Task: estimate the HSE06@PBE result for the (11-20) Al1 B1 N2 surface [P3m1] (7.1 Å thick film).
Answer: electron affinity 2.19 eV

Q: What does GGA-PBE give for the (010) barium selenite surface [P2_1/m] (8.5 Å thick film)?
A: The electron affinity is 2.39 eV.

Q: What does MS2 give for a (110) thin film of gallium arsenide (around 8 angstroms thick, outermost arsenic swapped out for antimony)?
A: The electron affinity is 4.01 eV.

Q: What does rev-vdW-DF2 give for the (100) Cd2 S2 Se1 Zn1 surface [I-4m2] (4.1 Å thick film)?
A: The electron affinity is 3.80 eV.

Task: estimate the GGA-PBEsol result for the (010) surface of MgZnO2 [Pmc21] (11.2 Å film).
Answer: electron affinity 3.44 eV

Task: estimate the rev-vdW-DF2 result for a two-dimensional structure of α-germanium selenide (number of layers: 3).
Answer: electron affinity 3.85 eV
In the lab, GeSe (Pnma) shows an electron affinity of 4.27 eV (ionisation energy less the band gap).

Task: estimate the GGA-PBE result for the (001) tantalum(V) nitride surface [Cmcm] (5.2 Å thick film).
Answer: electron affinity 4.44 eV

Task: estimate the HSEsol result for the (11-20) surface of In2AsSb [P3m1] (4.5 Å film).
Answer: electron affinity 3.46 eV

Q: What does DFT-LDA give for the (100) B2 N3 Sc1 surface [C2/m] (10.9 Å thick film)?
A: The electron affinity is 4.63 eV.

Q: What does GGA-PBE give for the (100) Bi1 I1 O2 Sr1 surface [Cmcm] (8.8 Å thick film)?
A: The electron affinity is 4.54 eV.

Task: estimate the PBE+D3(BJ) result for the (110) Ag1 Na1 O1 surface [F-43m] (4.0 Å thick film).
Answer: electron affinity 4.08 eV

Task: estimate the GGA-PBE result for the (100) Ge3 Si1 Sn2 surface [Imm2] (6.3 Å slab, dangling bonds saturated with H).
Answer: electron affinity 3.76 eV

Q: What does HSE06@PBE give for the (11-20) surface of Cd2SSe [R3m] (4.2 Å film)?
A: The electron affinity is 3.55 eV.

Q: What does vdW-DF give for the (110) B1 strontium telluride surface (4.7 Å thick film)?
A: The electron affinity is 1.77 eV.
As measured, SrTe (Fm-3m) has an electron affinity of 2.4 eV (temperature dependence of conductivity and thermionic emission).

Q: What does GGA-PBE give for the (110) N2 Sc1 Y1 surface [P4/mmm] (7.1 Å thick film)?
A: The electron affinity is 2.98 eV.

Q: What does HSE03 give for the (11-20) Al3 As2 P1 surface [P3m1] (9.9 Å thick film)?
A: The electron affinity is 4.53 eV.

Q: What does GGA-PBE give for the (11-20) surface of PbSnSSe [R3m] (6.4 Å film)?
A: The electron affinity is 3.91 eV.

Task: estimate the PBEsol+D3 result for the (0001) face of low quartz (silica) (7.3 Å thick film).
Answer: electron affinity 4.86 eV
In experiments on SiO2 (amorphous), the electron affinity is 0.9 eV (298 K).

Q: What does GGA-PBE give for the (100) ordered Sn0.5Si0.5O2 surface [P-42_1m] (6.7 Å thick film)?
A: The electron affinity is 5.62 eV.

Task: estimate the rev-vdW-DF2 result for a sheet of Sb2Se3 [Pnma] (2 layers).
Answer: electron affinity 4.45 eV
Measurements on Sb2Se3 (Pnma) find an electron affinity of 4.15 eV.

Q: What does GGA-PBEsol give for the (110) zinc-blende copper(I) chloride surface [F-43m] (16.9 Å thick film)?
A: The electron affinity is 4.04 eV.

Q: What does PW91 give for the (110) surface of ZnTe [F-43m] (15.0 Å film)?
A: The electron affinity is 3.49 eV.
In experiments on ZnTe (F-43m), the electron affinity is 3.5 eV (approximate value).

Q: What does HSE give for the (100) zirconium disulfide surface [Pca2_1] (6.4 Å thick film)?
A: The electron affinity is 2.85 eV.

Q: What does GGA-PBE give for a (100) thin film of hafnium oxide (around 10 angstroms thick, outermost oxygen swapped out for sulfur)?
A: The electron affinity is 5.04 eV.